DFT results

[DSH] Sc2H2ClBr3 (P3m1): computed largest eigenvalue gap in the neighborhood of the Fermi level = 4.635 eV, computed ε(lowest unoccupied) − ε(highest occupied) = 4.635 eV
[HSE06 hybrid DFT] ferroelectric orthorhombic hafnium oxide, W_Hf center, 1 in 8 (remark: doubtful): computed largest eigenvalue gap in the neighborhood of the Fermi level = 2.776 eV; vs experimental value: undoped HfO2 (phase not stated): band gap 5.8 eV (approximate)
[HSE06 hybrid DFT] antifluorite dimagnesium carbide: computed largest eigenvalue gap in the neighborhood of the Fermi level = 1.401 eV, computed ε(lowest unoccupied) − ε(highest occupied) = 1.401 eV
[DD-r2SCANH] Fr2LaAgBr6 (Fm-3m): computed largest eigenvalue gap in the neighborhood of the Fermi level = 5.970 eV, computed ε(lowest unoccupied) − ε(highest occupied) = 5.970 eV
[HSE06 hybrid DFT] HfPtS3Se, sheet: computed largest eigenvalue gap in the neighborhood of the Fermi level = 1.658 eV, computed ε(lowest unoccupied) − ε(highest occupied) = 1.658 eV
[HSE06 hybrid DFT] LiBaBi (P4/nmm), neutral V_Ba center, 24-atom cell: computed largest eigenvalue gap in the neighborhood of the Fermi level = 0.825 eV, computed ε(lowest unoccupied) − ε(highest occupied) = 0.000 eV
[HSE06 hybrid DFT] Sr2PAt (R-3m), neutral At_P center, 28-atom cell: computed largest eigenvalue gap in the neighborhood of the Fermi level = 1.985 eV, total spin moment per cell = 0.000 μB, largest single-site spin moment (m_max) = 0.000 μB
[HSE06 hybrid DFT] MgHg3Te4 (Pmn2_1): computed largest eigenvalue gap in the neighborhood of the Fermi level = 0.785 eV, computed ε(lowest unoccupied) − ε(highest occupied) = 0.785 eV
[PBE0-1/3] CdHg3Se3Te (R3m): computed largest eigenvalue gap in the neighborhood of the Fermi level = 0.820 eV, computed ε(lowest unoccupied) − ε(highest occupied) = 0.820 eV
[HSE06+D3(BJ)] Mg2CdSn3O6 (Cm), neutral V_Mg center (site 2 of 2), 48-atom cell: computed largest eigenvalue gap in the neighborhood of the Fermi level = 2.249 eV, computed ε(lowest unoccupied) − ε(highest occupied) = 0.000 eV
[DD-r2SCANH] CsRbC2 (Pnma), neutral Cs vacancy, 32-atom cell: computed largest eigenvalue gap in the neighborhood of the Fermi level = 4.809 eV, computed ε(lowest unoccupied) − ε(highest occupied) = 0.125 eV, total spin moment per cell = 1 μB, largest single-site spin moment (m_max) = 0.150 μB
[DFT (PBEsol)] Cd5HgTe6 (R3), neutral V_Cd center (site 1 of 3), 24-atom cell: computed largest eigenvalue gap in the neighborhood of the Fermi level = 0.472 eV, computed ε(lowest unoccupied) − ε(highest occupied) = 0.000 eV
[HSE06 hybrid DFT] alpha-AgGaO2 (R-3m): computed largest eigenvalue gap in the neighborhood of the Fermi level = 2.062 eV, computed ε(lowest unoccupied) − ε(highest occupied) = 2.062 eV; vs experimental value: band gap 2.5 eV (3-layer polytype, powder, diffuse reflectance)
[HSE06 hybrid DFT] KCuS (P6_3/mmc), neutral S_Cu center, 24-atom cell (remark: doubtful: a missing or small moment may come from starting with too little spin, or none): computed largest eigenvalue gap in the neighborhood of the Fermi level = 0.817 eV
[HISS] pyrite-type GeN2, O_Ge center, 1 in 16: computed largest eigenvalue gap in the neighborhood of the Fermi level = 2.739 eV, computed ε(lowest unoccupied) − ε(highest occupied) = 1.063 eV
[HSE06 hybrid DFT] beta-rubidium silanide, neutral V_H center (site 2 of 2), 30-atom cell: computed largest eigenvalue gap in the neighborhood of the Fermi level = 1.141 eV, computed ε(lowest unoccupied) − ε(highest occupied) = 1.141 eV, total spin moment per cell = 1 μB, largest single-site spin moment (m_max) = 0.058 μB
[HSE06 hybrid DFT] LaTaN2O (Fmm2), As_N center (6-fold site), 1 in 16: computed largest eigenvalue gap in the neighborhood of the Fermi level = 1.536 eV, computed ε(lowest unoccupied) − ε(highest occupied) = 1.536 eV; vs experimental value: undoped LaTaN2O (perovskite): optical gap 2.0 eV (powder, from absorption onset wavelength, diffuse reflectance)
[r2SCAN meta-GGA] K3NaP2O6F2 (P-3m1), neutral V_K center (6-fold site), 28-atom cell (remark: doubtful: the moment doesn't fit the electron count, so bands are partly filled on this k-mesh): computed largest eigenvalue gap in the neighborhood of the Fermi level = 5.548 eV, computed ε(lowest unoccupied) − ε(highest occupied) = 0.000 eV
[WC] KMo2O2Cl7 (C2/c), F_Cl center (site 4 of 4), 1 in 14 (remark: doubtful): computed largest eigenvalue gap in the neighborhood of the Fermi level = 1.237 eV
[HSE06 hybrid DFT] stannite copper cadmium germanium selenide (remark: doubtful): computed largest eigenvalue gap in the neighborhood of the Fermi level = 0.862 eV; vs experimental value: band gap 1.2 eV (α, stannite type)
[HISS] MgCdZn2S4 (I-42m): computed largest eigenvalue gap in the neighborhood of the Fermi level = 3.731 eV, computed ε(lowest unoccupied) − ε(highest occupied) = 3.731 eV
[DFT (PBEsol)] juangodoyite Na2CuC2O6 (P21/c), Pb substituting for Na, 1 in 8: computed largest eigenvalue gap in the neighborhood of the Fermi level = 2.364 eV, computed ε(lowest unoccupied) − ε(highest occupied) = 0.000 eV
[sX-LDA] SrLaAuSTe2 (Cmcm), neutral La_Au center, 36-atom cell: computed largest eigenvalue gap in the neighborhood of the Fermi level = 1.018 eV, total spin moment per cell = 2 μB, largest single-site spin moment (m_max) = 0.350 μB
[BEEF-vdW] YCuSnS3 (Ama2): computed largest eigenvalue gap in the neighborhood of the Fermi level = 1.447 eV, computed ε(lowest unoccupied) − ε(highest occupied) = 1.447 eV